Calculated properties

GGA-PBE predicts that CdCl2-type FeCl2 has a lattice constant c of 20.502 Å. Measurements on it find a = 3.593, c = 17.6 Å (CdCl2 type, 298 K).

r2SCAN0 gives Na2Be4(B2O5)(BO3)2 (P1, no. 1) an energy of formation of -2.7 eV per atom.

revPBE+D3 gives ScCl3 (R-3) a lattice constant a of 6.321 Å and a lattice constant c of 17.451 Å. As measured, it has a = 6.384, c = 17.78 Å (BiI3 type).

r²SCAN predicts that pyrite-type MnSe2 (Pa-3, no. 205) (remark: in its own antiferromagnetic order) has a net moment of 0.0 μB per atom. When MnSe2 (P-3m1) is measured, the saturation moment per atom is 1.3 μB (monolayer, film, approximate, MBE-grown on GaSe-seeded GaAs).

MS2 predicts that Ce3Al (P63/mmc) has a spin moment of Ce of 0.86 μB.

GGA-PBE predicts that CoTa2O6 (P42/mnm, no. 136) has a calculated least direct gap of 0.61 eV. Experimentally, CoTa2O6 (P42/mnm) has a band gap of 3.22 eV (trirutile, powder, UV-Vis diffuse reflectance).

r2SCAN+D4 gives rocksalt CsF a static permittivity of 8. As measured, it has a static permittivity of 8.08 (NaCl structure, 300 K).

revPBE+D3 predicts that FeB-type ZrSi has an energy of formation of -1.1 eV per atom. In experiments on ZrSi (Pnma), the formation enthalpy is -37 kcal/mol, or -0.802 eV/atom (FeB type, 298 K).

LAK predicts that cubic perovskite BaTiO3 has a volume of 13 Å³ per atom. In the lab, it shows a volume of 12.87 Å³/atom (diffraction).

LDA gives A15 V3Sn (Pm-3n, no. 223) an energy of formation of -0.1 eV per atom. In experiments on it, the formation enthalpy is -66.9 kJ/mol, or -0.173 eV/atom (cubic, 298 K).

optB86b-vdW predicts that SiB6 (Pm-3m) has a lattice constant a of 4.134 Å. As measured, it has a = 4.13 Å (diffraction).

B3LYP predicts that C15 TaCo2 (Fd-3m) has a spin moment of Co of 1.80 μB.

HSE06+D3 gives omeiite (OsAs2) a calculated least direct gap of 1.67 eV.

GGA-PBE predicts that Rb2CuCl4 (Cmce, no. 64) has an isotropic shear modulus of 6.96 GPa, an isotropic Young's modulus of 17.8 GPa, an isotropic Poisson's ratio of 0.276, an elastic constant C11 of 33.7 GPa, an elastic constant C12 of 9.1 GPa and an elastic constant C13 of 9.2 GPa.

optB86b-vdW predicts that 2H-WSe2 (P63/mmc, no. 194) has an energy of formation of -0.6 eV per atom. Experiment gives it a formation enthalpy of -190 kJ/mol (at 298 K).

LAK predicts that rocksalt InTe (remark: the same as its TO mode, since it is a metal in this method) has a LO phonon at Γ of 57.5 cm⁻¹.

vdW-DF3-opt2 gives Sm2Mn3Sb4S12 (C2/m) a volume of 21 Å³ per atom. As measured, Sm2Mn3Sb4S12 (C2/m) has a volume of 22.05 Å³/atom (293 K, diffraction).

HSE gives Mg2Si (Fm-3m, no. 225) a static permittivity of 20. Experimentally, it has a static permittivity of 20 (300 K, quoted from Madelung's handbook).

vdW-DF3-opt2 gives penroseite (NiSe2) a spin moment of Ni of 0.00 μB.

PBE0 predicts that ilmenite NiTiO3 (R-3, no. 148) (after r2SCAN+U structural relaxation) has a calculated least direct gap of 5.06 eV.

revTPSS predicts that Y-123 (Ba2YCu3O7) has an isotropic shear modulus of 63.2 GPa, an isotropic Young's modulus of 163 GPa, an isotropic Poisson's ratio of 0.286, an elastic constant C11 of 236 GPa, an elastic constant C12 of 123 GPa and an elastic constant C13 of 70.4 GPa. Experimentally, it has a shear modulus of 38.5 GPa (291 K, bulk YBCO with microcracks), a Young's modulus of 182 GPa (orthorhombic, 300 K, self-flux grown, AFM force spectroscopy) and a Poisson's ratio of 0.26 (nominal oxygen content).

HSEsol gives LiH (Fm-3m, no. 225) an elastic constant C33 of 91.6 GPa, an elastic constant C44 of 51.1 GPa and an elastic constant C66 of 51.1 GPa. As measured, LiH (Fm-3m) has a C44 of 45.9 GPa (single crystal, 298 K, 7Li isotope, adiabatic).

GGA-PBEsol gives ZrGeO4 (I41/a) an elastic constant C33 of 320 GPa, an elastic constant C44 of 73.3 GPa and an elastic constant C66 of 91.6 GPa.

HSEsol gives K2Mg(CO3)2 (R-3m) an isotropic shear modulus of 29.1 GPa, an isotropic Young's modulus of 75.6 GPa, an isotropic Poisson's ratio of 0.297, an elastic constant C11 of 179 GPa, an elastic constant C12 of 55.4 GPa and an elastic constant C13 of 29.2 GPa.